{"formula": "high tridymite (silicon dioxide)", "case": "ε = +2.4% along [11-20], all other strain components zero", "measured": "SiO2 (amorphous): electron mass = 0.5 m_e (film, tunnelling effective mass, thermally grown thin oxide, Fowler-Nordheim tunnelling)", "xc": "LAK", "electron effective mass [m₀]": 0.60}
{"formula": "NiRu", "sg": "No. 166", "case": "ε_biax = +0.75% in the (0001) plane", "xc": "AM05", "mean density of states in a window of roughly ±0.2 eV centred on E_F [states/eV per atom]": 1.427, "average v_F [10⁵ m/s]": 3.493}
{"formula": "NbCrS₂Se₂", "sg": "No. 10", "case": "ε = +2.4% along [010], all other strain components zero", "xc": "rev-vdW-DF2", "net spin moment [μ_B/atom]": 0.43}
{"formula": "ordered ZnSe₀.₅Te₀.₅", "sg": "No. 156", "case": "ε_biax = +0.75% in the (11-20) plane", "xc": "DFT (LDA)", "E_strain [meV per atom]": 0.976, "mean in-plane stress (negative in compression) [GPa]": 0.847}
{"formula": "2H-zinc(II) sulfide", "case": "ε_biax = -1% in the (0001) plane", "measured": "unstrained ZnS (P63mc): volume = 19.81 Å³/atom (diffraction)", "xc": "DFT-r2SCAN", "V/N [Å³/atom]": 19.3}
{"formula": "ordered AgCl₀.₅Br₀.₅", "sg": "No. 129", "xc": "GFN1-xTB (tight binding)", "theoretical lowest direct bandgap [eV]": 2.579}
{"formula": "CdSnO₂", "sg": "No. 99", "case": "external pressure of 3 GPa", "xc": "HSE06@PBE", "theoretical lowest direct bandgap [eV]": 1.531}
{"formula": "Co₃MnLi₄O₈", "sg": "No. 166", "case": "(0001) plane strained biaxially by -3%, remaining dimensions unchanged", "xc": "DFT-PBEsol", "largest local magnetic moment (spin contribution) [μ_B]": 2.212}